Computed values

compound; space group; system; experimental value; theory; remark; result
(110) zinc-blende CdO surface; -; 5.4 Å thick film; -; DFT-PBEsol; -; ionization energy 5.58 eV
Na2AuAs; Cmcm; neutral Na vacancy, 32-atom cell, from the pure elements; -; DFT-PBE; -; E_form 1.61 eV
AgPtAu; C2/c; -; -; DFT-PBEsol; -; "density of states N(E) averaged over approximately E_F ± 0.4 eV 0.488 states/eV per atom; mixing enthalpy with respect to C2/c Ag2Au and C2/c Pt2Au -1.228 meV per atom"
HfTaC2; P4/mmm; N substituting for C (next to 2 Hf and 4 Ta), 25% N; -; DFT-PBEsol; -; density of states N(E) averaged over approximately E_F ± 0.4 eV 0.287 states/eV per atom
CdZn2S2Se; Cm; P substituting for S (site 4 of 4), 8.33% P; -; DFT-PBE; -; "a-axis lattice constant 15.07 Å; lattice parameter b 3.987 Å; unit cell dimension c 9.646 Å; ⟨d⟩ from the doped site to its 4 NNs 2.407 Å; relative change in mean atomic volume 0.061 %"
K3Au3Sb2; R-3m; Se substituting for Sb, 1 in 8; -; revTPSS; doubtful: it includes the strain energy of another functional's geometry; substitutional energy -0.08 eV
Ta3Nb3As2P4; Cm; -; -; DFT-PBEsol; -; formation energy per atom -0.93 eV per atom
PdSeS; Pca21; -; -; DFT-PBEsol; -; "a-axis lattice constant 5.710 Å; lattice parameter b 5.616 Å; density ρ 6.053 g/cc; average nearest-neighbor distance 2.277 Å; average distance d_avg from S to the 3 nearest atoms 2.302 Å"
(110) LaPt2Si2 surface; P4/nmm; 4.3 Å thick film; -; DFT-PBEsol; -; γ_surf 1.47 J/m^2
Al3PAsSb; P3m1; -; -; DFT-PBEsol; -; "elastic stiffness coefficient c13 36.51 GPa; elastic stiffness coefficient c33 134.9 GPa; elastic stiffness coefficient c44 31.41 GPa; Poisson's ratio (Hill) 0.272; empirical-model Hv 5.493 GPa"
Cd2Hg2S3Se; Pmm2; -; -; DFT-r2SCAN; -; "isotropic shear modulus μ (Hill approximation) 15.18 GPa; isotropic Young's modulus in the Voigt–Reuss–Hill (VRH) scheme 41.82 GPa; Poisson's ratio (Hill) 0.378; polycrystalline longitudinal sound velocity 3.520 km s⁻¹; polycrystalline transverse sound velocity 1.560 km s⁻¹; Debye temperature Θ_D from the average sound velocity 175.4 K"
(001) orthorhombic Co2P surface; -; 6.5 Å thick film; -; PBE+rVV10L; -; density of states N(E) averaged over approximately E_F ± 0.2 eV 1.347 states/eV per atom
SrCu4As2; R-3m; S replacing As, 25% S substitution; -; DFT-r2SCAN; -; density of states N(E) averaged over approximately E_F ± 0.4 eV 0.206 states/eV per atom
(010) HfO2 surface; P21212; 10.3 Å thick film; bulk HfO2 (monoclinic, P21/c): smallest direct gap 5.61 eV (powder, 300 K, diffuse reflectance); HSE06@PBE; -; computed direct band gap 3.929 eV
(111) fcc Al surface; -; 11.6 Å thick film; -; DFT-PBEsol; -; density of states N(E) averaged over approximately E_F ± 0.2 eV 0.428 states/eV per atom
α-RbAlF4; P4/mbm; (100) surface, 10.4 Å film; -; DFT-PBEsol; -; electron affinity χ 1.47 eV